Calculations on MnNiPdSe6 (manganese nickel palladium selenide) in No. 149 with HSE06 (remark: not the ground state) yield a theoretical energy gap of 0.0 eV.

With r²SCAN, we obtain for Mg2Hg2Se3Te in R3m (+1% biaxial strain in the (11-20) plane) an out-of-plane strain normal to (11-20) of -0.934 %.

Calculations on Ba2CuAgCd2S5 in Cm (+1.5% biaxial strain in the (001) plane) with HSE06 yield a lowest zone-centre optic mode frequency (negative when imaginary) of 38.30 1/cm.

Calculations on MgO in Fm-3m (-1% uniaxial strain along [001]) with r²SCAN yield an E(ε) − E(0) of 0.676 meV atom⁻¹ and an applied uniaxial stress (σ > 0 for tension) of -2.968 GPa.

Calculations on tristrontium silicate in No. 215 (keeping the Ba3SiO5 lattice) with HSE06 yield a theoretical min. direct gap of 4.107 eV.

Calculations on magnesium sulfate in No. 82 (under uniaxial strain of -1% in the [001] direction) with PET-OMat-S (machine-learned potential) yield an average volume per atom of 18 Å^3/atom. In experiments on unstrained MgSO4 (Pnma), the volume is 11.30 Å³/atom (4 K, diffraction).

Calculations on TiSiC2 in P-4m2 with PBEsol on HSE06 bands with spin–orbit coupling (remark: doubtful: the differences between the cells may be largely numerical noise or rounding) yield an isotropically averaged electron mobility μ_e at 300 K of 962.1 cm²/Vs, an in-plane (basal) electron mobility at 300 K of 617.5 cm²/Vs and a c-axis electron mobility at 300 K of 1651 cm²/Vs.

Calculations on BeHgCdTe3 in Imm2 with revPBE0 (remark: without LO-TO splitting) yield a highest phonon wavenumber at q = 0 (without LO–TO splitting) of 430 1/cm.

With r²SCAN, we obtain for AgCuCdSnSeS3 in No. 1 a lowest zone-centre optic mode frequency (negative when imaginary) of 42.69 1/cm.

With AFQMC, we obtain for CdHgS2 in P-4m2 (1 + 1 superlattice) a cohesive energy of the solid of 2.427 eV atom⁻¹.

With r²SCAN, we obtain for MgCd2O3 in P-3m1 a crystal density of 6.924 g/cm^3, an average nearest-neighbor distance of 2.249 Å, a lattice parameter along the a axis of 3.202 Å, a unit cell dimension c of 8.026 Å and an average nearest-neighbor distance at the 6-coordinate O site of 2.285 Å.

Calculations on CsRbSeF6 in No. 156 with HSE06 yield an effective mass of electrons of 1.51 m_0.

With PBEsol, we obtain for Mo2AuC (molybdenum gold carbide) in No. 166 a ⟨ρλ⟩ (orientational average) of 9.489 10⁻¹⁶ Ω m², a resistivity–mean free path product in the basal plane of 10.40 10⁻¹⁶ Ω m², a ρλ product along [001] of 8.078 10⁻¹⁶ Ω m², a ν_H of 0.318, a polycrystalline longitudinal sound velocity of 5.488 km/s and a transverse wave speed c_T in a polycrystalline solid of 2.835 km/s.

Calculations on SrMgSi (strontium magnesium silicide) in No. 131 with LDA yield an average volume per atom of 28 Å^3/atom.

Calculations on YPdCdGe2 (yttrium palladium cadmium germanide) in No. 119 with r²SCAN yield an average volume per atom of 19 Å^3/atom.

With PBEsol, we obtain for BeZn3SeTe3 in Pmm2 a G_H of 28.27 GPa, a Young's modulus (Voigt–Reuss–Hill average) of 72.40 GPa, a ν_H of 0.281, a polycrystalline longitudinal sound velocity of 4.082 km/s and a transverse wave speed c_T in a polycrystalline solid of 2.254 km/s.

With PBEsol, we obtain for BaCu2P2 (barium copper phosphide) in No. 129 a bulk modulus K of 89 GPa.

Calculations on Al2HfO5 (aluminum hafnium oxide) in No. 15 with r2SCAN+D3(BJ)-ATM yield a theoretical min. direct gap of 4.827 eV.

With r²SCAN, we obtain for ordered InP0.75Sb0.25 in No. 215 an average volume per atom of 28 Å^3/atom.

Calculations on AgCu intermetallic in No. 166 with AM05 yield a resistivity–mean free path product in the basal plane of 7.527 10⁻¹⁶ Ω m² and a ρλ product along [001] of 7.857 10⁻¹⁶ Ω m².

Calculations on ordered Mg0.75Zn0.25O in No. 221 (ε_biax = -1% in the (001) plane) with r²SCAN yield an E(ε) − E(0) of 2.140 meV atom⁻¹ and a mean biaxial stress (tension positive) of -3.523 GPa.

Calculations on Al2PSbO8 in No. 65 with LDA yield a lowest zone-centre optic mode frequency (negative when imaginary) of 166.7 1/cm, an orientationally averaged electronic relative permittivity ε_r,∞ of 3.803 and a long-wavelength index of refraction (isotropic average) of 1.950.

Calculations on SnSiO3 in R-3 with PBEsol yield an ε_s of 10.

With optB88-vdW, we obtain for MgSc3O (magnesium scandium oxide) in No. 221 (remark: without LO-TO splitting) a highest phonon wavenumber at q = 0 (without LO–TO splitting) of 412 1/cm.